DFT results

crystal; symmetry; system; measured; theory; remark; result
Ca₂La₄Mn₂ON; I4/mmm; -; -; hybrid DFT (HSE06); -; calculated Eg 0.00 eV
Sr₃BPO₃; P6₃/mmc; -; -; DFT (PBEsol); -; "lowest optical phonon frequency at Γ (imaginary shown as negative) 61.21 cm-1; average lattice thermal conductivity at room temperature 2.736 W m-1 K-1; phonon thermal conductivity perpendicular to the c-axis at room temperature 2.799 W m-1 K-1; lattice thermal conductivity parallel to c (300 K) 2.609 W m-1 K-1; average lattice thermal conductivity of the isotopically pure crystal at room temperature 2.760 W m-1 K-1"
Rb₂K₃AgO₂Te; Pmm2; under biaxial strain of +1% in the (100) plane; -; DFT (PBEsol); -; "lowest optical phonon frequency at Γ (imaginary shown as negative) 50.56 cm-1; relative permittivity εr (electronic contribution, averaged over directions) 3.472; orientationally averaged refractive index in the long-wavelength limit 1.863"
AlB₃N₄; P-43m; -3% uniaxial strain parallel to [111]; -; DFT (PBEsol); -; "lowest optical phonon frequency at Γ (imaginary shown as negative) 448.8 cm-1; average lattice thermal conductivity at room temperature 158.4 W m-1 K-1; phonon thermal conductivity perpendicular to the c-axis at room temperature 148.9 W m-1 K-1; lattice thermal conductivity parallel to c (300 K) 177.6 W m-1 K-1; average lattice thermal conductivity of the isotopically pure crystal at room temperature 167.2 W m-1 K-1"
KAg₂AsCl₆; R-3; -; -; PET-MAD-S 1.6 (machine-learned potential); without LO-TO splitting; maximum zone-center phonon frequency (no LO-TO splitting) 253 cm-1
CaMgIn2; Fm-3m; -; -; SOGGA11; -; "vL (polycrystal) 3.264 km/s; polycrystalline transverse sound velocity 1.562 km/s; ΘD (elastic) 173.0 K"
Hf₂Ge; I4/mcm; -; band gap 0 eV (metallic, no gap); HSE12+SOC; -; calculated Eg 0.00 eV
ordered Ba₀.₅Sr₀.₅FBr; P4mm; -; -; hybrid DFT (HSE06); -; calculated Eg^dir 6.134 eV
Li₂CaOS; P4/mmm; -; -; DFT (PBEsol); -; "lowest optical phonon frequency at Γ (imaginary shown as negative) -75.16 cm-1; relative permittivity εr (electronic contribution, averaged over directions) 4.536; orientationally averaged refractive index in the long-wavelength limit 2.130; signed birefringence (nε − nω) -0.004"
MgHe₂TiF₆; Fm-3m; -; -; HLE16; doubtful; hole conductivity effective mass (directional harmonic mean) 4.207 m0
ordered LaRuSi₀.₇₅Ge₀.₂₅; I4mm; at 1 gigapascals; -; PET-MAD-S 1.6 (machine-learned potential); without LO-TO splitting; maximum zone-center phonon frequency (no LO-TO splitting) 325 cm-1
LiSrBi; P6₃/mmc; -; -; DFT (PBEsol); -; bulk modulus K 32 GPa
InPO₄; C222₁; -; -; DFT (PBEsol); doubtful; a-axis length 6.848 Å
MgTe; R-3m; -1% uniaxial strain along [11-20]; unstrained MgTe (P63mc): volume 32.42 Å³/atom (diffraction); r²SCAN+D4; -; mean atomic volume 33.3 Å³ per atom
LaScOTe₂; P4/nmm; -; -; DFT (r2SCAN); -; bulk modulus K 59 GPa
BaNiCl₆; R-3m; -; -; DFT (PBEsol); -; formation enthalpy -1.25 eV/atom
FrCsPtH₂; Cmcm; -; -; r²SCANh; -; calculated Eg 2.22 eV
Fr₂AgBiBr₃Cl₃; Fmm2; -; -; PET-MAD-S 1.6 (machine-learned potential); -; formation enthalpy -1.49 eV/atom
Ba2Cu; I4/mmm; -; -; DFT (LDA); doubtful: it includes the strain energy of another functional's geometry; formation enthalpy 0.08 eV/atom
Zn₃PbTe₄; P-43m; -; -; DFT (r2SCAN); -; mean atomic volume 33.0 Å³ per atom
ordered Cs₀.₂Rb₀.₂Li₀.₆Br; Cm; -; -; WC; -; bulk modulus K 16 GPa
Li₂BaGeO₄; I-42m; -; -; hybrid DFT (HSE06); -; calculated Eg^dir 5.694 eV
ordered Si₀.₅Sn₀.₅; Pmna; -; -; DFT (PBEsol); "metallic, and in good metals electrons carry most of the heat; the lattice part leaves out scattering by electrons, so may be too high"; "lowest optical phonon frequency at Γ (imaginary shown as negative) 28.38 cm-1; average lattice thermal conductivity at room temperature 10.84 W m-1 K-1; average lattice thermal conductivity of the isotopically pure crystal at room temperature 11.46 W m-1 K-1"
SrMg₂Zn₂; I4/mmm; -; -; DFT (PBEsol); -; mean atomic volume 23.4 Å³ per atom